Calculated properties

HfSTe [P3m1, No. 156], two-dimensional crystal, 1 layer | rev-vdW-DF2 | calculated band gap: 0.00 eV
Al-Cu compound AlCu [R-3m, No. 166], point defect C_i^{0}, 32-atom cell | GGA-PBE | near-Fermi-level density of states (DOS, window half-width ≈ 0.4 eV): 0.320 states/eV per atom
inverse Heusler CoMn2Si | LDA (remark: doubtful) | magnetic moment per atom: 0.75 μ_B/atom
GeSb2Se2Te2 [R3m] | LDA | calculated band gap: 0.21 eV
GaAl5 [C2/m] | GGA-PBEsol | enthalpy of formation: 0.01 eV/atom
lithium niobite (NbLiO2), point defect V_O^{0}, 32-atom cell | HSE03 | calculated widest gap in the density of states around E_F: 1.573 eV | calculated electronic gap between occupied and empty levels: 1.573 eV
LiNaAsPN4 [I-4, No. 82], (100) facet, 4.9 Å film | revPBE | CBM depth below vacuum: 1.61 eV
Ge-I | GGA-PBE | unit-cell edge length a: 5.762 Å | theoretical density: 5.044 g/cm^3 | average distance from each atom to its closest neighbor: 2.495 Å | mean bond length at the Ge site for 4-fold coordination: 2.495 Å; vs lab value: a = 5.66 Å, density = 5.32 g/cm³ (fcc, 293 K)
HfTi3S8 (hafnium titanium sulfide) [P-3m1, No. 164] | rev-vdW-DF2 | enthalpy of formation: -1.61 eV/atom
rock-salt PbTe, (110) facet, 9.2 Å film | HSE | calculated direct band gap: 1.423 eV; vs lab value: bulk PbTe (rocksalt, Fm-3m): smallest direct gap = 0.32 eV (300 K, direct)
Na2SO4-V, (001) facet, 6.2 Å film | HSE06@PBE | calculated band gap: 6.47 eV
Fe2Co, (001) film, about 12 Å thick ({110} on the underlying cubic axes), with Ru for the outermost Fe | GGA-PBEsol | near-Fermi-level density of states (DOS, window half-width ≈ 0.2 eV): 1.429 states/eV per atom | DOS spin polarization near E_F: -24.62 % | largest local spin magnetic moment μ_spin: 2.542 Bohr magnetons